{"formula": "Sr2MgWO6", "sg": "I4/m", "case": "-2% biaxial strain in the (001) plane", "xc": "PBEsol", "remark": "doubtful", "hole mass (harmonic mean over directions) [m_e]": 5.956}
{"formula": "Pb2ZnO3", "sg": "C2/m, No. 12", "xc": "PBEsol", "remark": "doubtful", "hole mass (harmonic mean over directions) [m_e]": 1.040}
{"formula": "CdSnO2", "sg": "P2_1/m, No. 11", "xc": "PBE", "hole mass (harmonic mean over directions) [m_e]": 0.886}
{"formula": "Ge2ZrTiO6", "sg": "I4mm, No. 107", "xc": "RPBE", "hole mass (harmonic mean over directions) [m_e]": 0.668}
{"formula": "GeBi3SbTe7", "sg": "P3m1", "case": "-2.25% biaxial strain in the (0001) plane", "xc": "rVV10", "hole mass (harmonic mean over directions) [m_e]": 0.094, "energy relative to the unstrained cell [meV/atom]": 7.189, "mean in-plane stress, positive in tension [GPa]": -1.536}
{"formula": "Sc2Ge2Te5", "sg": "P-3m1, No. 164", "xc": "GLLB-SC", "hole mass (harmonic mean over directions) [m_e]": 0.534}
{"formula": "ScBN2", "sg": "R3, No. 146", "case": "fixed AlBN2 cell", "xc": "PBE+D3(BJ)", "hole mass (harmonic mean over directions) [m_e]": 1.216}
{"formula": "GdYH2O4", "sg": "Pm, No. 6", "xc": "PBEsol", "remark": "doubtful", "hole mass (harmonic mean over directions) [m_e]": 1.874}
{"formula": "buetschliite (K2CaC2O6)", "case": "-1% biaxial strain parallel to (0001)", "xc": "PBE", "remark": "doubtful", "hole mass (harmonic mean over directions) [m_e]": 2.300}
{"formula": "antifluorite Mg2Sn", "case": "external pressure of 6 GPa", "expt.": "Mg2Sn (Fm-3m) at ambient pressure: hole mass = 1.3 m_e (density-of-states mass), melting point = 1051 K", "xc": "r2SCAN", "hole mass (harmonic mean over directions) [m_e]": 0.201, "melting point [K]": 956.3}
{"formula": "AgAlS2", "sg": "P3m1, No. 156", "case": "+2% uniaxial deformation along [1-100], cell otherwise fixed", "xc": "PBE+D3(BJ)", "remark": "doubtful", "hole mass (harmonic mean over directions) [m_e]": 0.789}
{"formula": "Ba2AlTaO6", "sg": "P4/mmm, No. 123", "case": "under +1.8% shear between [100] and [001]", "xc": "r2SCAN", "remark": "doubtful", "hole mass (harmonic mean over directions) [m_e]": 1.530}
{"formula": "ScGe2SbTe5", "sg": "P3m1, No. 156", "xc": "rev-vdW-DF2", "hole mass (harmonic mean over directions) [m_e]": 0.127}
{"formula": "SiSSe", "sg": "P3m1", "case": "on the lattice of GeSSe", "xc": "PBE+D3(BJ)", "hole mass (harmonic mean over directions) [m_e]": 0.502, "shear modulus (Hill average) [GPa]": 25.55, "Young's modulus (Hill average) [GPa]": 59.69, "elastic constant C11 [GPa]": 127.2, "elastic constant C12 [GPa]": 27.08}
{"formula": "PbZrO2Se", "sg": "P4/mmm, No. 123", "xc": "PBEsol", "hole mass (harmonic mean over directions) [m_e]": 0.169}
{"formula": "Ge3Si7", "sg": "Cm", "xc": "r2SCAN", "hole mass (harmonic mean over directions) [m_e]": 0.179}
{"formula": "Ga3AlAs3Sb", "sg": "Pmm2", "xc": "PBEsol", "hole mass (harmonic mean over directions) [m_e]": 0.072}
{"formula": "rutile GeO2", "case": "-3% biaxial strain parallel to (001)", "xc": "PBEsol", "hole mass (harmonic mean over directions) [m_e]": 1.234}
{"formula": "Y6ScInN8", "sg": "C2/m", "xc": "r2SCAN", "hole mass (harmonic mean over directions) [m_e]": 0.552}
{"formula": "Ag2MgHgAs2S6", "sg": "P1, No. 1", "case": "+0.75% axial strain in the [100] direction", "xc": "mBJ", "hole mass (harmonic mean over directions) [m_e]": 1.360}
{"formula": "Na6Cr2O8BrCl", "sg": "P4mm, No. 99", "case": "fixed Ag6Cr2O8BrCl cell", "xc": "LDA", "remark": "doubtful", "hole mass (harmonic mean over directions) [m_e]": 4.391}
{"formula": "Lu2Ga2AlN5", "sg": "I4mm, No. 107", "xc": "mBJ", "remark": "doubtful", "hole mass (harmonic mean over directions) [m_e]": 0.539}
{"formula": "SiO2", "sg": "P6222", "case": "-1% biaxial strain in the (0001) plane", "xc": "PBE", "remark": "doubtful", "hole mass (harmonic mean over directions) [m_e]": 2.992}
{"formula": "AgCuCl2", "sg": "P3m1", "case": "+3.6% biaxial strain in the (0001) plane", "xc": "PBEsol", "remark": "doubtful: the gap is so narrow that the bands may be inverted", "hole mass (harmonic mean over directions) [m_e]": 0.675}